First-principles data

Cd₂O₈Sn₃ (110) surface (No. 12), 10.9 Å thick layer by PBE0@PBE => ionization potential (IP) 8.45 eV
CaF₂ (calcium fluoride), (010) film, ~8 Å thick, outermost F replaced by Br by DFT-LDA => ionization potential (IP) 6.15 eV
open-framework silicon (Si24), (001) facet, 19.0 Å thick hydrogen-passivated film by DFT (PBEsol) => ionization potential (IP) 4.35 eV
BaBrCuO₂Sr (112̄0) surface (No. 160), 8.2 Å thick layer by revTPSS => ionization potential (IP) 2.94 eV
CdSnPAs (R3m), (11-20) surface, 4.2 Å film by optB88-vdW => ionization potential (IP) 5.49 eV
In₂O₃ (indium(III) oxide) (No. 15), (001) facet, 7.9 Å thick layer by DFT (PBEsol) => ionization potential (IP) 6.38 eV; vs experiment: In2O3 (Ia-3): ionisation energy = 8.15 eV
CuPt-ordered InAs₀.₅Sb₀.₅ (112̄0) surface, 8.9 Å thick layer by DFT (PBEsol) => ionization potential (IP) 4.75 eV
Cs₂I₃Rb (110) surface (No. 139), 11.3 Å thick layer by DFT (PBEsol) => ionization potential (IP) 5.50 eV
rutile titania (110) surface, 9.7 Å thick layer by DFT (PBEsol) => ionization potential (IP) 7.44 eV; vs experiment: ionisation energy = 8.2 eV ((110) face)
3R-MoSe2 (R3m), sheet, 2 layers by DFT-LDA (remark: doubtful) => ionization potential (IP) 5.40 eV
ordered Ga₀.₅Al₀.₅P₀.₅Sb₀.₅ (112̄0) surface (No. 156), 6.1 Å thick layer by DFT (PBE) => ionization potential (IP) 4.90 eV
zinc-blende CdTe (F-43m), (110) surface, 9.2 Å film by PBE+D3 => ionization potential (IP) 5.26 eV; vs experiment: ionisation energy = 5.8 eV ((110) face)
ordered W₀.₅Mo₀.₅Se₂ (No. 12), sheet, 3-layer slab by DFT-LDA => ionization potential (IP) 5.30 eV
MgSnN₂ (magnesium tin nitride) (No. 160), (112̄0) facet, 6.8 Å thick layer by HSE06 hybrid DFT => ionization potential (IP) 5.83 eV
KO4I (I41/a), (001) surface, 13.0 Å film by PBE0@PBE => ionization potential (IP) 9.53 eV
ordered In₀.₅Ga₀.₅As₀.₅Sb₀.₅ (112̄0) surface (No. 156), 6.5 Å thick layer by vdW-DF-cx => ionization potential (IP) 4.96 eV
Sn2S3Se, neutral Se vacancy in a sheet, 36-atom cell by r2SCAN+D3(BJ)-ATM => ionization potential (IP) 6.04 eV
CuPt-ordered InP₀.₅As₀.₅ (112̄0) surface, 4.2 Å thick layer by DFT (PBE) => ionization potential (IP) 5.16 eV
GaP (gallium(III) phosphide) (No. 166), (0001) facet, 6.4 Å thick layer by DFT-LDA => ionization potential (IP) 5.02 eV; vs experiment: GaP (F-43m): ionisation energy = 6.05 eV
Cd₂IP (112̄0) surface (No. 156), 4.3 Å thick layer by DFT (PBEsol) => ionization potential (IP) 5.69 eV
PbSe (Cmcm), sheet, 4 layers by rev-vdW-DF2 => ionization potential (IP) 4.63 eV
rock-salt scandium mononitride (001) surface (No. 225), 8.9 Å thick layer by DFT (PBE) => ionization potential (IP) 3.58 eV
BN (boron nitride) (No. 187), sheet, 3-layer slab by DFT-LDA => ionization potential (IP) 6.04 eV
CPbSiTe (No. 160), sheet, 2-layer slab by DFT-LDA (remark: doubtful) => ionization potential (IP) 4.26 eV